Calculated properties

crystal	symmetry	case	lab value	functional	remark	result
CaPbSeS	P4mm	-	-	PBEsol	-	hole mass (harmonic mean over directions) 0.095 m_e; shear modulus (Hill average) 31.79 GPa; Young's modulus (Hill average) 80.29 GPa; elastic constant C11 99.41 GPa; elastic constant C12 52.10 GPa
silver metaniobate	R-3	-	-	PBEsol	-	hole mass (harmonic mean over directions) 2.062 m_e
BaAlAsPO8	P3m1	-	-	HSE06	-	theoretical band gap 0.00 eV
C18H12N6NiS4	P-1	at 2 GPa	C18H12N6NiS4 (P-1) at ambient pressure: volume 12.44 Å³/atom (100 K, diffraction)	r²SCAN+rVV10	doubtful: the cell isn't fully relaxed	volume 11.1 Å³/atom
Ir3Co4	R3m	+2% uniaxial deformation along [1-100]	-	r2SCAN	-	magnetic moment 1.17 μB/atom
MnPt2Sb	I4/mmm	-	-	optB88-vdW	-	density of states within about 0.2 eV of the Fermi level 0.595 states/eV per atom; mean Fermi velocity 4.229 10⁵ m/s; spin polarisation near the Fermi level -12.29 %; largest spin moment on one atom 3.791 μB
PbGeSi	P-3m1	-	-	MS2	-	theoretical band gap 0.00 eV
Ni2AgRu4	Imm2	-	-	LDA	-	theoretical band gap 0.00 eV
Pb3Cd2S5	I4/mmm	-	-	HSE06	doubtful	electron effective mass 0.27 m_e
Cs2SnH5F	I4mm	-	-	PBEsol	-	volume 19.1 Å³/atom
KZrTe2	R3m	-	-	TM	-	volume 30.4 Å³/atom
cubic sodium metatantalate	Pm-3m	-	a = 3.89 Å (perovskite, cubic perovskite cell); NaTaO3 (Pnma): density 7.127 g/cm³ (single crystal)	PBEsol	-	density 6.791 g/cm³; mean distance to the nearest neighbour 2.138 Å; lattice constant a 3.949 Å; mean distance from the Na site to its 12 nearest neighbours 2.793 Å